Calculated properties

[PBEsol] Nb2CN (P4/mmm): lattice constant a = 3.118 Å, unit cell dimension c = 4.420 Å, D_calc = 8.187 g cm⁻³, mean nearest-neighbor separation = 2.205 Å, shortest nearest-neighbor distance = 2.205 Å
[rev-vdW-DF2] B20 FeSi(001) slab, d_slab = 8.9 Å (remark: doubtful): computed E_gap = 0.00 eV [expt.: bulk FeSi (B20 cubic chiral, P213): band gap 0.06 eV (single crystal, electrical resistivity)]
[LDA] HfTi3O8 (No. 71): computed E_gap = 1.89 eV
[PBEsol] Hg2ZnTe3, (010) film, roughly 13 Å in thickness, corresponding to a {110} face of the cubic parent: ionization energy = 4.83 eV
[LDA] YSc2InN4 (No. 119), V_N^{0} center (next to 1 In, 3 Sc and 2 Y), 32-atom supercell, elemental reference states (remark: doubtful: it includes the strain energy of another functional's geometry): E_form = 3.84 eV
[r2SCAN+rVV10] Ti2CTe2 (No. 139), As_Te center, substituted fraction x = 1/10: lattice constant a = 4.138 Å, unit cell dimension c = 13.05 Å, ⟨d⟩ from the doped site to its 4 NNs = 2.575 Å, change in average atomic volume = -1.038 %
[r2SCAN] willemite-II Si3N4, B_Si center, substituted fraction x = 1/12: total magnetic moment per cell = 1 Bohr magnetons, largest local magnetic moment (spin contribution) = 0.044 Bohr magnetons
[PBE] TlAs (F-43m), (110) surface, 9.0 Å film: ionization energy = 4.68 eV
[PET-OMAD-S (machine-learned potential)] GaSc2N3(10-10) slab (No. 164), d_slab = 8.2 Å: surface energy per unit area = 2.80 J/m^2
[PBE+D3(BJ)] WCrS2Se2 (P3m1): lattice constant a = 3.161 Å, unit cell dimension c = 12.31 Å
[PBEsol] β-Sn3N4 (P63/m), (0001) surface, 8.6 Å film: surface energy per unit area = 1.72 J/m^2
[LDA] In3PAsSb(100) slab (No. 44), d_slab = 4.3 Å: surface energy per unit area = 0.53 J/m^2